Calculated properties

| Crystal | Symmetry | System | experiment | Functional | Remark | Result |
|---|---|---|---|---|---|---|
| GeSi9 | I-4 | -0.8% biaxial strain in the (001) plane | - | GFN1-xTB (tight binding) | - | energy relative to the unstrained cell 1.133 meV/atom; mean in-plane stress, positive in tension -1.049 GPa |
| monoclinic ordered Si₂.₅Ge₀.₅N₄ | Pm | under uniaxial strain of +0.75% in the [100] direction | - | GFN1-xTB (tight binding) | doubtful | electron effective mass 0.70 electron masses |
| cubic Zr₃Ag | Pm3̄m | -1% isotropic strain within the (001) plane | unstrained Zr3Ag (P4/mmm): volume = 20.78 Å³/atom (diffraction) | MACE-MPA-0 (machine-learned potential) | - | volume 21 Å³ per atom |
| orthorhombic ordered PbZr₀.₅Ti₀.₅O₃ | Pmm2 | - | - | PW91 | - | formation energy -2.5 eV per atom |
| orthorhombic MnCo₂Pt | Pmm2 | - | - | DFT-PBEsol | - | density of states within about 0.2 eV of the Fermi level 1.419 states/eV per atom; mean Fermi velocity 1.967 10⁵ m/s; spin polarisation near the Fermi level -8.89 %; largest spin moment on one atom 2.962 μB |
| Ni4TiSiO8 | F-43m | on the lattice of Ni4TiGeO8 | - | DFT-PBEsol | - | lowest optical phonon at the zone centre (negative if imaginary) 145.1 cm⁻¹ |
| hexagonal WSnS₄ | P6̄m2 | - | - | optB88-vdW | without LO-TO splitting | highest zone-center phonon 399 cm⁻¹ |
| tetragonal Sn₂InTaO₆ | P4/mmm | - | - | DFT-PBE | - | formation energy -1.7 eV per atom |
| monoclinic GeSi₃C₃Sn | Pm | - | - | DFT-PBE | - | density of states within about 0.2 eV of the Fermi level 0.096 states/eV per atom |
| trigonal ordered CdS₀.₂₅Se₀.₅Te₀.₂₅ | P3m1 | - | - | DFT-PBE | - | bulk modulus 43 GPa |
| Rb5Ag3 | P3m1 | - | - | PET-OMAD-S (machine-learned potential) | - | volume 55 Å³ per atom |
| B2 ScAg | Pm3̄m | - | melting point = 1523 K (polycrystal, DTA on heating) | DFT-PBEsol | - | elastic constant C44 48.31 GPa; melting point 1536 K; Poisson's ratio (Hill average) 0.350; longitudinal speed of sound in a polycrystal 4.505 km/s; transverse speed of sound in a polycrystal 2.164 km/s; elastic Debye temperature 269.8 K |
| Bi2TeSe | P3m1 | - | - | GFN1-xTB (tight binding) | - | lowest optical phonon at the zone centre (negative if imaginary) 11.67 cm⁻¹ |
| trigonal ordered GaSe₀.₁₂₅S₀.₈₇₅ | P3m1 | 0.5 GPa | - | PBE0@PBE | - | theoretical band gap 2.8 eV |
| orthorhombic Si₄C₃Ge | Amm2 | under uniaxial strain of +1% in the [001] direction | - | DFT (LDA) | - | density of states within about 0.2 eV of the Fermi level 0.099 states/eV per atom |
| EuFe2Pt4Ga6 | Immm | - | - | PBE+U | - | formation energy -0.5 eV per atom |